PET-OMat-S (machine-learned potential) gives InCu2Sb (R-3m, #166) (remark: without LO-TO splitting) a highest Γ-point phonon frequency of 155 cm⁻¹.
r²SCAN predicts that TlGa3Al2Sb6 (P3m1, #156) (remark: without LO-TO splitting) has a highest Γ-point phonon frequency of 322 cm⁻¹.
PET-OMat-S (machine-learned potential) predicts that LiCu2Si (Fm-3m) (remark: without LO-TO splitting) has a highest Γ-point phonon frequency of 424 cm⁻¹.
PET-OMat-S (machine-learned potential) predicts that AgCuTlInS4 (I-4, #82) (remark: without LO-TO splitting) has a highest Γ-point phonon frequency of 294 cm⁻¹.
PBEsol gives RbRaF6 (Pm-3, #200) (+2% strain applied along the [001] axis) (remark: without LO-TO splitting) a highest Γ-point phonon frequency of 336 cm⁻¹.
PET-OMAD-S (machine-learned potential) gives Ta3Pd (Pm-3n, #223) (remark: without LO-TO splitting) a highest Γ-point phonon frequency of 241 cm⁻¹.
r²SCAN gives CaYAgTe3 (Cmcm) (remark: without LO-TO splitting) a highest Γ-point phonon frequency of 179 cm⁻¹.
r²SCAN predicts that ScAlO3 (R3c) (remark: without LO-TO splitting) has a highest Γ-point phonon frequency of 724 cm⁻¹.
PET-MAD-S 1.6 (machine-learned potential) gives Ti2PtCuAl4 (Amm2, #38) (remark: without LO-TO splitting) a highest Γ-point phonon frequency of 426 cm⁻¹.
SevenNet-l3i5 (machine-learned potential) gives Ta2Ni3Rh (R-3m, #166) (remark: without LO-TO splitting) a highest Γ-point phonon frequency of 372 cm⁻¹.
r²SCAN predicts that HfCoNiSi3 (R3m) (at 4 GPa) (remark: without LO-TO splitting) has a highest Γ-point phonon frequency of 361 cm⁻¹.
PBEsol gives ScAl2N3 (P-6m2, #187) (+0.75% strain applied along the [1-100] axis) (remark: without LO-TO splitting) a highest Γ-point phonon frequency of 772 cm⁻¹.
HSE06 gives Mg3Cd3Se5Te (P3m1, #156) (ε = -2.4% along [0001], all other strain components zero) (remark: without LO-TO splitting) a highest Γ-point phonon frequency of 317 cm⁻¹.
optB86b-vdW gives Zr2RhHg (P4/mmm, #123) (remark: doubtful: it relaxed to a cell whose proportions differ from the given one's by over 8%; without LO-TO splitting) a highest Γ-point phonon frequency of 203 cm⁻¹.
PBEsol predicts that CsIrTe2 (R-3m) (+2.25% uniaxial strain along [0001], other dimensions held) (remark: without LO-TO splitting) has a highest Γ-point phonon frequency of 174 cm⁻¹.
r²SCAN predicts that Zn2Hg2SeTe3 (P3m1) (remark: without LO-TO splitting) has a highest Γ-point phonon frequency of 186 cm⁻¹.
PBEsol predicts that Ca2Au (Cmce, #64) (ε = +1% along [100], all other strain components zero) (remark: without LO-TO splitting) has a highest Γ-point phonon frequency of 175 cm⁻¹.
PBEsol predicts that Ga5AlN2As4 (P3m1, #156) (remark: without LO-TO splitting) has a highest Γ-point phonon frequency of 609 cm⁻¹.
PBEsol predicts that Cd5S3Te2 (I-4m2, #119) (remark: without LO-TO splitting) has a highest Γ-point phonon frequency of 267 cm⁻¹.
PBEsol gives Mg4Rh4PbSi3 (I4mm, #107) (remark: without LO-TO splitting) a highest Γ-point phonon frequency of 362 cm⁻¹.
PBEsol predicts that In2Al4P3Sb3 (P3m1, #156) (remark: without LO-TO splitting) has a highest Γ-point phonon frequency of 431 cm⁻¹.
LDA gives zincblende HgSe (-1.5% strain applied along the [111] axis) (remark: without LO-TO splitting) a highest Γ-point phonon frequency of 139 cm⁻¹. In experiments on unstrained HgSe (F-43m), the highest zone-centre phonon is 133 cm⁻¹ (90 K, Raman scattering).
SevenNet-l3i5 (machine-learned potential) gives ScCuRhSi2 (I-4m2, #119) (remark: without LO-TO splitting) a highest Γ-point phonon frequency of 492 cm⁻¹.
r²SCAN gives tetragonal PtS ((100)-plane biaxial strain: -1.5%) (remark: without LO-TO splitting) a highest Γ-point phonon frequency of 492 cm⁻¹.